Computed values

r²SCAN gives the (112̄0) facet of TaNbCN (P3m1) (4.5 Å thick layer) a work function of 4.05 eV.
WC predicts that P on the C site in niobium gallium carbide MAX phase (P6₃/mmc) (substituted fraction x = 1/8) (remark: doubtful: it includes the strain energy of another functional's geometry) has a ΔE_sub of 1.49 eV.
r²SCAN predicts that Hg on the Si site in Heusler Co₂MnSi (Fm3̄m) (substituted fraction x = 1/8) (remark: doubtful: it includes the strain energy of another functional's geometry) has a ΔE_sub of 3.83 eV.
GGA-PBEsol predicts that NiAs-type chromium monotelluride has an atomic volume of 20.9 A^3/atom. Measurements on CrTe (P63/mmc) find a volume of 21.31 Å³/atom (diffraction).
SCAN predicts that the (001) facet of B1 lead(II) sulfide (15.0 Å thick layer) has a CBM depth below vacuum of 3.55 eV. As measured, PbS (Fm-3m) has an electron affinity of 4.6 eV (300 K).
r²SCAN gives Al substituting for Si (next to 3 N and 1 O) in BaSi6N8O (Cm) (1 in 12) a unit cell dimension a of 10.87 Å, a lattice parameter b of 8.182 Å, a c lattice constant of 4.886 Å, a doped-site bond distance d_avg, averaged over the 4 nearest neighbours of 1.794 Å and a ΔV/V (per-atom volumes) of 1.589 %.
GGA-PBEsol predicts that the (001) facet of MoGe (P2₁3) (7.4 Å thick layer) has a D(E) averaged from about 0.2 eV below to about 0.2 eV above EF of 0.695 states/eV per atom.
GGA-PBE gives the (100) facet of Mn₂HgS₃ (Imm2) (6.1 Å thick layer) a work function of 4.72 eV.
r2SCAN+D3(BJ) gives In₃GaS₄ (Pm) a direction-averaged hole mass mh (harmonic mean) of 0.376 m_e.
GGA-PBE gives Ca on the Rb site in RbZn₄As₃ (P4/mmm) (substituted fraction x = 1/4) a theoretical energy gap between occupied and unoccupied states of 0.000 eV.
LDA (VWN) predicts that an ultrathin sheet of HfSnS₄ (P2/m) (2 monolayers) (remark: doubtful: the gap is so narrow that the bands may be crossed or inverted) has a theoretical direct gap Eg,dir of 0.817 eV.
MACE-MPA-0 (machine-learned potential) predicts that SrCaAsH (Pmmm) has a mixing enthalpy with respect to P4/mmm Sr₂AsH and P4/mmm Ca₂AsH of 23.90 meV atom⁻¹.
GGA-PBE predicts that the (010) facet of FeB-type titanium monosilicide (Pnma) (7.2 Å thick layer) (remark: doubtful: it includes the strain energy of another functional's geometry) has a γ_surf of 1.94 J m-2.
PBE+D3(BJ) predicts that the (110) surface of Li3As (Fm-3m) (19.5 Å film) has a CBM depth below vacuum of 2.75 eV.
RPBE predicts that Bi on the Co site in CoNi₂S₄ (Fddd) (substituted fraction x = 1/4) has a D(E) averaged from about 0.4 eV below to about 0.4 eV above EF of 0.593 states/eV per atom.
LDA gives hafnium titanate (I4̄m2) (remark: doubtful) a unit cell dimension a of 3.850 Å and a c lattice constant of 9.955 Å.
GGA-PBEsol predicts that the (100) facet of LiIr₃ (Imm2) (4.0 Å thick layer) has a D(E) averaged from about 0.2 eV below to about 0.2 eV above EF of 1.291 states/eV per atom.
GGA-PBEsol gives the (112̄0) facet of rhombohedral antimony (17.3 Å thick layer) a theoretical bandgap energy of 0.00 eV. Experimentally, bulk Sb (amorphous) has a band gap of 0.1 eV.
PET-MAD-S 1.6 (machine-learned potential) predicts that Au₂Ag₇Sn₃ (Amm2) has a formation energy from the elements of 0.10 eV per atom.
r2SCAN+SOC gives the (101̄0) facet of TiTaN₂ (P3̄m1) (5.1 Å thick layer) a work function of 4.15 eV.
GGA-PBE predicts that antifluorite Li2Se (Fm-3m) has a mean clamped-ion dielectric constant of 4.348, an orientationally averaged refractive index in the long-wavelength limit of 2.085 and an extraordinary minus ordinary refractive index of 0.000.
PBE+D3 gives the (010) facet of CdAs (Pbca) (3.9 Å thick layer) a CBM depth below vacuum of 3.55 eV.
GGA-PBEsol predicts that AuCu₃ (R3̄m) has an atomic volume of 13.1 A^3/atom. As measured, AuCu3 (Pm-3m) has a volume of 13.08 Å³/atom (diffraction).
GGA-PBEsol predicts that a neutral O vacancy (site 4 of 5) in K₃TaNb₂O₉ (Amm2) (30-atom host supercell, chemical potentials taken from the elemental phases) has an E_f of 5.38 eV.
r²SCAN predicts that a neutral Te vacancy (site 3 of 4) in Zn₃SeTe₂ (P3m1) (36-atom host supercell, chemical potentials taken from the elemental phases) has an E_f of 3.44 eV.
GGA-PBEsol gives the (100) facet of MgZn₄S₅ (Imm2) (3.8 Å thick layer) an ionisation energy of 6.21 eV.
r2SCAN+rVV10 gives the (010) facet of niobium(V) oxide (Pmmn) (6.4 Å thick layer) an ionisation energy of 6.09 eV. In the lab, Nb2O5 (phase not stated) shows an ionisation energy of 7.79 eV.
PBE+D3 predicts that Cl substituting for S in CuBS2 (I-42d) (1 in 16) (remark: doubtful) has a M_tot per cell of 0.334 μ_B and a highest spin magnetic moment among all atomic sites of 0.114 μ_B.
PET-MAD-S 1.6 (machine-learned potential) predicts that a neutral P vacancy (next to 4 In) in In4GaP2Sb3 (Cm) (30-atom cell, from the pure elements) has an E_f of 2.54 eV.
GGA-PBEsol predicts that the (100) surface of Co2HfSi2 (I4/mmm) (3.7 Å film) has a work function of 4.76 eV.
BLYP predicts that the (110) surface of monoclinic Nb6C5 (C2/m) (4.5 Å film) has a D(E) averaged from about 0.2 eV below to about 0.2 eV above EF of 0.746 states/eV per atom.
HSE06 predicts that an ultrathin sheet of In₂SeS (P3m1) (3 monolayers) has a theoretical direct gap Eg,dir of 1.787 eV.